SrZn₂Sb₂ [P3̄m1]; DFT-PBEsol; V/N: 26.5 Å3/atom [experimental value: volume 27.06 Å³/atom (diffraction)]
ZrSnS₄ [P2/m], +2% axial strain along [001] at fixed cross-section; DFT (LDA); strain energy: 3.044 meV per atom; uniaxial stress (tension positive): 2.250 GPa
NaCl-type SrTe, +2% axial strain in the [111] direction; DFT-PBE; cell parameter a: 6.742 Å; theoretical density: 4.666 g/cm³; mean nearest-neighbour (NN) spacing: 3.371 Å; shortest Sr–X distance (X in the first shell): 3.371 Å; longest center-to-vertex distance in the Sr coordination polyhedron: 3.371 Å; mean transverse strain ε_trans: -0.587 % [experimental value: unstrained SrTe (rock salt, Fm-3m): a = 6.65 Å; unstrained SrTe (rock-salt, Fm-3m): density 4.83 g/cm³]
gray selenium (Se), -2.25% axial strain in the [112̄0] direction; r2SCAN+rVV10 (remark: doubtful: it relaxed to a cell whose proportions differ from the given one's by over 8%; without LO-TO splitting); highest optical phonon frequency at Γ: 229 1/cm [experimental value: unstrained Se (trigonal selenium, P3121): highest zone-centre phonon 237 cm⁻¹ (single crystal, A1, Raman)]
GaB3N2P2 [Pmm2]; GFN1-xTB (tight binding) (remark: doubtful: it relaxed to a cell whose proportions differ from the given one's by over 8%); V/N: 15.3 Å3/atom
Tl₂Co₂O₃ [P4₃2₁2]; PBE+U; net magnetization: 0.00 μ_B/atom
CoNiSi2 [P21], +2% uniaxial strain along [001]; DFT (LDA); V/N: 10.6 Å3/atom
Mg₂Zn₂S₃Se [P3m1]; WC (remark: doubtful: it includes the strain energy of another functional's geometry); formation energy per atom: -1.05 eV atom⁻¹
SnWS3Se [P3m1], -1% biaxial strain in the (0001) plane; HSE03; theoretical direct band gap: 1.524 eV
HfZrO₄ [P4̄m2], +1.5% biaxial (001) strain at constant perpendicular cell length; WC; theoretical VBM–CBM gap: 3.98 eV
TiGa₃O₆ [R3], fixed TiIn₃O₆ cell; vdW-DF-cx; density of states within about 0.2 eV of the Fermi energy: 0.204 states/eV per atom
Ba2SrTi3O9 [Pmm2]; DFT-PBE (remark: doubtful); orientationally averaged effective hole mass (harmonic average): 1.271 m₀
Zn₂Sn₂C₃ [R3m]; DFT-PBE; density of states within about 0.2 eV of the Fermi energy: 0.142 states/eV per atom
GaAl₂N₂P [P2₁], +2% axial strain in the [100] direction; DFT-PBE; longest center-to-vertex distance in the P coordination polyhedron: 2.371 Å; mean transverse strain ε_trans: -0.517 %
BaCoF₄ [Cmc2₁], (001) in-plane biaxial strain of -0.5%; DFT-r2SCAN; maximum spin magnetic moment on a single atom: 2.766 μ_B; strain energy: 0.338 meV per atom; direction-averaged in-plane stress σip (positive for tension): -0.469 GPa [experimental value: unstrained BaCoF4 (Cmc21): ordered moment 3.4 μB (for Co, 4.7 K)]
PrAu₂Al₂ [P4/nmm], (110) in-plane biaxial strain of -0.75%; DFT-PBEsol; V/N: 19.7 Å3/atom
Cd2SeTe [P3m1], -1.6% biaxial strain in the (0001) plane; bond-order (force field); strain energy: 3.230 meV per atom; direction-averaged in-plane stress σip (positive for tension): -1.160 GPa
TaNb₂Ru₃ [P4/mmm]; DFT-r2SCAN; density of states within about 0.2 eV of the Fermi energy: 0.978 states/eV per atom
Mg₂VAlO₅ [Cc]; DFT-r2SCAN; maximum spin magnetic moment on a single atom: 1.850 μ_B
WMo₃S₈ [Pmm2]; MACE-MPA-0+D3(BJ) (machine-learned potential); min. optical phonon freq. at Γ (imag. as negative): 22.53 1/cm
SnZrSe₂Te₂, free-standing 2D crystal, biaxially strained in plane by -1.2%; DFT-PBE; workfunction: 5.42 eV
Ga₄PAs₂Sb [Amm2], +2% axial strain along [010] at fixed cross-section; DFT-PBE; strain energy: 3.196 meV per atom; uniaxial stress (tension positive): 2.197 GPa
argutite (GeO₂), (001) in-plane biaxial strain of -2%; DFT-PBEsol; direction-averaged in-plane stress σip (positive for tension): -8.517 GPa
Cd₄Mn₇CoO₁₆ [P4̄m2]; DFT-r2SCAN; net magnetization: 1.07 μ_B/atom